Gd(CN2)Cl (P21/m, no. 11) by HSE06 -> calculated E_g 4.62 eV
Ba2OBr2 (Ibam) by HSE06 -> calculated E_g 4.62 eV
ordered Y2Hf1.875Zr0.125O7 (R-3m, no. 166) by r²SCAN -> calculated E_g 3.72 eV
Rb2TeSe4 (C2/m, no. 12) by G0W0 with spin-orbit coupling -> calculated E_g 1.94 eV
TlLaZrO4 (P4/nmm) by r2SCAN+rVV10 -> calculated E_g 2.50 eV
KCu2VSe4 (Ama2, no. 40) by r2SCANh -> calculated E_g 1.65 eV
SrFe2(P2O7)2 (P-1, no. 2) by HSE06 -> calculated E_g 3.92 eV
SrSiN2 (Cmce, no. 64) by r²SCAN -> calculated E_g 3.15 eV; vs observed: SrSiN2 (P21/c): band gap = 4.2 eV (powder, diffuse reflectance)
Ir4Zn3Si (I4/mmm, no. 139) by r²SCAN -> calculated E_g 0.00 eV
X2-Sc2SiO5 (C2/c) by HSE06 -> calculated E_g 6.44 eV
Zr2BeAs (P21/m, no. 11) by r²SCAN -> calculated E_g 0.00 eV
Si3TeS2 (P3m1, no. 156) by vdW-DF3-opt2 -> calculated E_g 0.00 eV
TmBi2O4Br (P4/mmm, no. 123) by r²SCAN (remark: 4f levels left out) -> calculated E_g 1.86 eV
Bi2MgO4 (C2/m) by DD-RSH-CAM with spin-orbit coupling -> calculated E_g 3.99 eV
La3Rh4P4 (Immm, no. 71) by r²SCAN -> calculated E_g 0.00 eV
Au8CrO4(AsO4)7 (C2, no. 5) by HSE06 -> calculated E_g 2.92 eV